DFT results

PBEsol predicts that Mo3PbO8 (Immm) has a net magnetization of 0.17 μB/atom.
AM05 predicts that LaIr2GeSi (I4mm) has an average DOS within approximately ±0.2 eV of the Fermi level of 0.384 states/eV per atom.
EAM (force field) predicts that TaFeNi2 (Amm2) has a Hill-averaged shear modulus G_H of 72.92 GPa, a Young's modulus E in the Hill approximation of 195.9 GPa, a Poisson's ratio (Voigt–Reuss–Hill average) of 0.343, a longitudinal wave velocity of the polycrystalline aggregate of 4.989 km/s, a transverse acoustic velocity v_T in polycrystalline form of 2.440 km/s and a θ_D from elastic constants of 356.4 K.
vdW-DF2 gives C2H3N (MeCN) (P21/c) (at 6 GPa) a lowest zone-center optical phonon frequency (negative if imaginary) of 98.12 cm⁻¹.
r2SCAN gives Ag3AuZn (C2/c) a mass per unit volume of 11.65 g/cm^3, an average nearest-neighbour interatomic distance of 2.815 Å, an a-axis lattice constant of 5.018 Å, a b-axis length of 14.25 Å, a lattice parameter c of 5.028 Å and a ∠(a, c) of the conventional cell of 111.6 degrees.
PET-OMAD-S (machine-learned potential) predicts that In2Ga5PAs6 (R3m) has an elastic modulus C44 of 27.79 GPa, a Poisson's ratio (Voigt–Reuss–Hill average) of 0.277, a Vickers hardness predicted by an empirical model of 4.816 GPa, a longitudinal wave velocity of the polycrystalline aggregate of 4.433 km/s, a transverse acoustic velocity v_T in polycrystalline form of 2.463 km/s and a θ_D from elastic constants of 283.6 K.
rVV10 predicts that C4N5O3 (P-1) (at 4.5 GPa) has an average DOS within approximately ±0.4 eV of the Fermi level of 0.201 states/eV per atom.
rev-vdW-DF2 predicts that AlPSe (P21/m) has an electron effective mass m* of 0.35 m_e.
PBEsol gives LiGaTe2 (lithium gallium telluride) (I4/mcm) a V/N of 25.5 Å3/atom.
r2SCAN predicts that MnPt9Au2 (P4/mmm) (+0.75% biaxial strain in the (100) plane) has a net magnetization of 0.44 μB/atom.
GFN1-xTB (tight binding) gives WTiS2Se2 (P-6m2) (+1.2% biaxial strain in the (0001) plane) (remark: doubtful: it relaxed to a cell whose proportions differ from the given one's by over 8%) a calculated bandgap of 0.00 eV.
PBEsol predicts that CaCu4In (F-43m) (at 4 GPa) has a V/N of 14.7 Å3/atom.
TASK gives NbMnGaC (P-6m2) (on the lattice of VMnGaC) an average DOS within approximately ±0.2 eV of the Fermi level of 0.465 states/eV per atom, a spin polarisation in the vicinity of the Fermi level of -7.03 % and a largest local magnetic moment (spin contribution) of 2.367 Bohr magnetons.
HISS gives CoNi4Cu3 (P2/m) (+1% biaxial strain in the (001) plane) (remark: doubtful) an average in-plane stress (σ_xx + σ_yy)/2 (tensile > 0) of 2.474 GPa.
mBEEF gives BaAu5 (P6/mmm) (remark: doubtful: it includes the strain energy of another functional's geometry) a heat of formation of -0.41 eV/atom.
PBEsol predicts that Zn2SSe (Cm) has a V/N of 20.8 Å3/atom.
PET-OMat-S (machine-learned potential) predicts that AgAl4 (R-3m) (-1.2% uniaxial strain along [1-100]) has a V/N of 16.6 Å3/atom.
LDA gives InGaSb2 (P4/mmm) an elastic modulus C13 of 28.30 GPa, an elastic modulus C33 of 127.5 GPa, an elastic modulus C44 of 7.87 GPa and a Poisson's ratio (Voigt–Reuss–Hill average) of 0.372.
r2SCAN gives Hf2SSeTe2 (Pmm2) a longest Se–neighbour distance in the first coordination sphere of 2.799 Å.
AM05 predicts that Ca2CN2H2 (P-3m1) has an electron effective mass m* of 0.78 m_e.
PET-OMat-S (machine-learned potential) predicts that SrCaAu2Al2 (P-3m1) has a Hill-averaged shear modulus G_H of 15.55 GPa, a Young's modulus E in the Hill approximation of 41.56 GPa, an elastic modulus C11 of 95.06 GPa, an elastic modulus C12 of 53.59 GPa, an elastic modulus C13 of 42.19 GPa and an elastic modulus C33 of 33.01 GPa.
LDA predicts that SnAt2 (R-3m) (on the lattice of PbAt2) has a hole effective mass (harmonic mean over directions) of 0.392 m_e.
PBEsol predicts that FeO (P63/mmc) (spins parallel) has an a-axis lattice constant of 3.483 Å, a lattice parameter c of 4.228 Å, a mass per unit volume of 5.373 g/cm^3 and an average nearest-neighbour interatomic distance of 2.011 Å. Experiment gives FeO (rock-salt, Fm-3m) a density of 5.87 g/cm³ (298 K, wuestite Fe_xO, nominally FeO, X-ray density).
MS-B86bl predicts that BeZn3Se4 (P-43m) has an electron effective mass m* of 0.15 m_e.
GAM gives PInO3 (Pnma) a V/N of 13.0 Å3/atom.
AM05 gives K5AgO2Se (P4/mmm) (remark: doubtful) a hole effective mass (harmonic mean over directions) of 2.123 m_e.
r2SCAN gives PbSnO3 (lead metastannate) (R-3) (+4.5% uniaxial strain along [1-100]) a V/N of 17.0 Å3/atom. As measured, unstrained PbSnO3 (Fd-3m) has a volume of 15.39 Å³/atom (diffraction).
r2SCAN gives CdGePSb (I212121) a heat of formation of -0.03 eV/atom.
r2SCAN predicts that VNi2Si (P21/m) (at 15 GPa) has a V/N of 10.8 Å3/atom.
PBEsol gives TiNiZn4Cd2 (P4/mmm) (on the lattice of MnNiZn4Cd2) an optical reflectivity at a wavelength of 589 nm of 60.25 %, a refractive index n (λ = 589 nm) of 3.993, an extinction coefficient k at 589 nm of 3.905, a refractive index n (λ = 193 nm) of 0.772 and an extinction coefficient k at 193 nm of 2.263.
PET-OMAD-S+D3(BJ) (machine-learned potential) gives Cs2NaLi2Br5 (P1) (-3% uniaxial strain along [100]) an E_strained − E_unstrained of 1.392 meV/atom and a stress along the uniaxial loading direction (positive for tension) of -0.524 GPa.
LDA predicts that Hf3Ta4TiSi4 (Amm2) (+2% biaxial strain in the (001) plane) has an average DOS within approximately ±0.4 eV of the Fermi level of 0.572 states/eV per atom.